Computed values

Mn3O7Sn (P21/m, No. 11) by PBE+U → highest spin magnetic moment among all atomic sites 3.940 μ_B
GeNiPtSi (Pmn21, No. 31) by SevenNet-0 (machine-learned potential) → average volume per atom 14.5 Å^3/atom
LaNi3 (R-3m, No. 166), (0001)-plane biaxial strain: -1% by CHGNet 0.3.0 (machine-learned potential) → average volume per atom 15.2 Å^3/atom; vs measured: unstrained LaNi3 (R-3m): volume = 15.56 Å³/atom (diffraction)
Co8Ge5Si3 (R3, No. 146), at a pressure of 9 GPa by DFT-PBE → density of states within about 0.4 eV of the Fermi energy 0.416 states/eV per atom
BrKPSc (R3m, No. 160) by DFT-r2SCAN → ΔHf -1.51 eV/atom
SeSn2Te (Pmn21, No. 31) by rev-vdW-DF2 → average volume per atom 29.8 Å^3/atom
TaNbN2 (P-6m2), P-6m2 order with 25% unlike pairs by PET-MAD-S 1.6 (machine-learned potential) → ΔHf -1.30 eV/atom
C3Si5 (Pm, No. 6) by GFN1-xTB (tight binding) → density of states within about 0.2 eV of the Fermi energy 0.120 states/eV per atom
AlN2Y (P4/mmm, No. 123) by DFT-PBEsol → calculated lowest direct bandgap 0.501 eV
SnC (R3m) by rev-vdW-DF2 → volumetric mass density 6.239 g/cm^3, nearest-neighbor distance averaged over all atoms 2.169 Å, a 3.568 Å, lattice parameter c 18.93 Å, ⟨d⟩ from the Sn site to its 3 NNs 2.169 Å
CoGe2Mn2Ni (P-6m2, No. 187) by DFT-PBE → magnetic moment per atom 0.96 μB per atom
orthorhombic perovskite NbO3Rb, uniaxial strain ε = +2.4% along [001] by DFT-PBEsol → ΔE vs. the undeformed cell 2.843 meV/atom, uniaxial tensile stress (negative in compression) 2.974 GPa
CsF6FeTi (Imma, No. 74) by PBE+U → ΔHf -3.22 eV/atom
GeO8Si3 (C2/m, No. 12), (100)-plane biaxial strain: -0.5% by rigid-ion Morse (force field) → average volume per atom 8.6 Å^3/atom
NbSi2Ti (Pmm2, No. 25) by DFT-PBE → density of states within about 0.2 eV of the Fermi energy 0.599 states/eV per atom, average vF 4.510 10⁵ m/s
Hf2SSe3, 2D slab, +6% in-plane biaxial strain by SCAN → conduction band minimum below the vacuum level 4.88 eV
hexagonal La2O3 (P-3m1, No. 164) by DFT-PBEsol → elastic tensor component C33 133.9 GPa, elastic tensor component C44 64.78 GPa, Poisson's ratio from the Hill-averaged bulk and shear moduli 0.341, polycrystalline longitudinal sound velocity 5.190 km/s, transverse wave speed cT in a polycrystalline solid 2.549 km/s, ΘD (elastic) 338.6 K; vs measured: Debye temperature = 433 K
Cd3Hg2Se5 (I-4m2, No. 119) by Stillinger-Weber (force field) → average volume per atom 27.9 Å^3/atom
CaO6PbRu2 (I-42m, No. 121) by SevenNet-0 (machine-learned potential) → average volume per atom 12.3 Å^3/atom
ZnPbSSe (R3m) by PET-MAD-S 1.6 (machine-learned potential) → ΔHf -0.63 eV/atom
H6Li2PbSr (P4/mmm, No. 123) by DFT-PBE → calculated lowest direct bandgap 2.355 eV
HfPtTe8Zr2, 2D slab by DFT-r2SCAN → electron work function 4.84 eV
1T-Se2Ti, (0001)-plane biaxial strain: -1.2% by DFT (LDA) → density of states within about 0.2 eV of the Fermi energy 0.319 states/eV per atom, average vF 4.631 10⁵ m/s, ΔE vs. the undeformed cell 2.811 meV/atom, direction-averaged in-plane stress σip (positive for tension) -1.816 GPa
alpha-Zr (P63/mmc), +3% biaxial strain in the (10-10) plane by MACE-MPA-0 (machine-learned potential) → lowest optical-branch frequency at the BZ center (negative for an imaginary mode) 64.94 cm^-1
HfO4Zr (Pc, No. 7), uniaxial strain ε = -1.6% along [001] by SevenNet-0 (machine-learned potential) → average volume per atom 11.4 Å^3/atom
PbSb2O6-type CaO6Sb2 by GW (G0W0@PBE) → calculated lowest direct bandgap 5.188 eV
Br3Cl3Cs2Pb2 (Pmm2, No. 25) by DFT-PBEsol → average volume per atom 38.1 Å^3/atom
Ni2IrCuAl2 (P-4m2) by MACE-MPA-0 (machine-learned potential) → ΔHf -0.13 eV/atom
Cd3TeO6 (P21/c), +2% biaxial strain in the (001) plane by DFT-PBEsol → mh* (harmonic average over directions) 1.389 m₀, direction-averaged in-plane stress σip (positive for tension) 3.708 GPa
CaCd2P2 (P-3m1, No. 164), uniaxial strain ε = -0.8% along [11-20] by DFT-PBEsol → lowest optical-branch frequency at the BZ center (negative for an imaginary mode) 76.97 cm^-1
Co2IrRh (R-3m, No. 166) by SevenNet-0 (machine-learned potential) → elastic tensor component C44 52.56 GPa, Poisson's ratio from the Hill-averaged bulk and shear moduli 0.381, polycrystalline longitudinal sound velocity 4.957 km/s, transverse wave speed cT in a polycrystalline solid 2.173 km/s, ΘD (elastic) 313.9 K
CrN2Ti (R-3m, No. 166) by DFT (LDA) → magnetic moment per atom 0.49 μB per atom